wurtzite InN was studied in DFT (PBEsol), where its average volume per atom equals 15.4 A^3/atom. In the lab, it shows a volume of 15.39 Å³/atom (diffraction).
Within DFT (r2SCAN), fcc Pt (+2.4% (001) biaxial strain, out-of-plane dimension fixed) is found to have an average DOS within approximately ±0.2 eV of the Fermi level of 1.850 states/eV per atom, an average electron speed at the Fermi level of 4.094 10⁵ m/s, an orientationally averaged unscreened plasma frequency of 8.442 eV, an intraband plasma frequency ω_p (E ∥ ab) of 8.432 eV, a c-axis unscreened plasma energy of 8.463 eV and a ρ_0λ averaged over transport directions of 3.788 10⁻¹⁶ Ω m². In the lab, unstrained Pt (Fm-3m) shows a plasma energy of 6.6 eV (300 K, infrared Drude fit), a plasma energy of 5.15 eV (Drude fit by eye to infrared optical constants) and a plasma energy of 5.1 eV.
ZnMgO2 (space group P-4m2) was studied in GW (G0W0@PBEsol), where its calculated VBM–CBM gap equals 3.78 eV. In experiments on ZnMgO2 (alloy, P63mc), the band gap is 4.5 eV (film).
Within DFT (PBEsol), ScLiO2 (space group I41/amd) is found to have a calculated smallest direct gap of 3.873 eV.
InF3 (space group R-3c) was studied in DFT (PBEsol) (remark: doubtful), where its average volume per atom equals 15.0 A^3/atom. In experiments on it, the volume is 15.19 Å³/atom (diffraction).
Ti3ScN4 (space group Pm-3m) was studied in PET-OMAD-S (machine-learned potential), where its ΔH_f equals -1.99 eV/atom.
Within DFT (r2SCAN), MoW2 (space group Immm) is found to have a ΔH_f of 0.40 eV/atom.
Within DFT (PBEsol), Hg2STe (space group P-4m2) is found to have a density of 7.776 g/cm^3, a mean nearest-neighbor separation of 2.642 Å, an a of 4.397 Å, a c of 6.194 Å and a mean distance between the mercury site and the 4 closest atoms of 2.693 Å.
Within DFT (PBEsol), antifluorite Na2Se (space group Fm-3m) (+1% (111) biaxial strain) is found to have an average volume per atom of 26.2 A^3/atom. Measurements on unstrained Na2Se (Fm-3m) find a volume of 26.31 Å³/atom (diffraction).
Within DFT (PBE), cubic Na2S (at 2 GPa) (remark: doubtful) is found to have a reciprocal of the direction-averaged inverse hole effective mass of 0.987 m0.
Within MEAM (force field), Cr (space group Im-3m) is found to have an average volume per atom of 12.0 A^3/atom. Experimentally, it has a volume of 11.99 Å³/atom (diffraction).
Within DFT (r2SCAN), D022 Al3Ti (space group I4/mmm) (under uniaxial strain of +0.8% in the [001] direction) (remark: without LO-TO splitting) is found to have a maximum zone-center phonon frequency (no LO-TO splitting) of 362 1/cm.
Within DFT (PBEsol), ZnHgS2 (space group P63mc) is found to have an electron effective mass m* of 0.06 m0.
Al2RuNb (space group I-4m2) was studied in SevenNet-0 (machine-learned potential), where its elastic constant C11 equals 162.9 GPa, its elastic constant C12 equals 203.3 GPa, its elastic constant C13 equals 158.9 GPa, its elastic constant C33 equals 239.7 GPa and its elastic constant C44 equals 28.93 GPa.
Within DFT (PBEsol), beta-Sn (space group I41/amd) (+2% (001) biaxial strain, out-of-plane dimension fixed) is found to have an ab-plane electron-phonon resistivity at 300 K of 10.19 micro-ohm cm, a phonon contribution to the c-axis resistivity at 300 K of 15.26 micro-ohm cm, an electron-phonon mass enhancement parameter λ of 0.860 and an electron mean free path λ (300 K) of 7.778 nm. As measured, unstrained Sn (I41/amd) has an electron–phonon coupling constant of 0.72 (tunnelling). As measured, unstrained Sn (tetragonal, I41/amd) has a resistivity of 9.9 μΩ cm (single crystal, in the basal plane, 293 K) and a resistivity of 13.3 μΩ cm (along c, 298 K).
InGa2Sb3 (space group I-4m2) was studied in PET-OMAD-S (machine-learned potential), where its bulk modulus B equals 45 GPa.
Within DFT (r2SCAN), B2 IrAl (space group Pm-3m) (remark: doubtful) is found to have an average DOS within approximately ±0.2 eV of the Fermi level of 0.207 states/eV per atom.
vacancy-ordered double perovskite ZrRb2Cl6 (space group Fm-3m) was studied in WC (remark: doubtful), where its reciprocal of the direction-averaged inverse hole effective mass equals 1.799 m0.
BN (space group F-43m) was studied in GW (G0W0@PBEsol), where its calculated smallest direct gap equals 11.01 eV. Measurements on BN (hexagonal (layered), P63/mmc) find a smallest direct gap of 6.42 eV (film, 300 K, photocurrent excitation spectroscopy).
Be (space group P63/mmc) (-1.5% (10-10) biaxial strain) was studied in DFT (r2SCAN), where its calculated VBM–CBM gap equals 0.00 eV. When unstrained Be (P63/mmc) is measured, the band gap is 0 eV (a metal, no gap).
Within DFT (PBEsol), MoGe (space group P-6m2) is found to have an elastic constant C13 of 186.0 GPa, an elastic constant C33 of 335.6 GPa, an elastic constant C44 of 184.6 GPa, a Hill-averaged Poisson ratio of 0.286, a longitudinal wave speed c_L in a polycrystal of 6.022 km s⁻¹ and a transverse wave speed c_T in a polycrystalline solid of 3.295 km s⁻¹.
pyrite-type PtSb2 (space group Pa-3) was studied in PET-OMAD-S (machine-learned potential), where its G_VRH equals 51.29 GPa, its Hill-averaged Young's modulus equals 132.7 GPa, its elastic constant C11 equals 184.3 GPa, its elastic constant C12 equals 68.15 GPa, its elastic constant C44 equals 47.20 GPa and its Hill-averaged Poisson ratio equals 0.293. Experiment gives PtSb2 (Pa-3) a C11 of 260 GPa (pyrite, single crystal, 298 K, ultrasonic pulse-echo), a C12 of 68 GPa (pyrite, single crystal, 298 K, ultrasonic pulse-echo) and a C44 of 59 GPa (pyrite, single crystal, 298 K, ultrasonic pulse-echo).
NbHfCSi (space group P4/mmm) was studied in DFT (r2SCAN), where its average volume per atom equals 14.9 A^3/atom.
SnZrSe4 (space group I-4) (on the lattice of SnGeSe4) was studied in hybrid DFT (HSE06), where its calculated VBM–CBM gap equals 1.60 eV.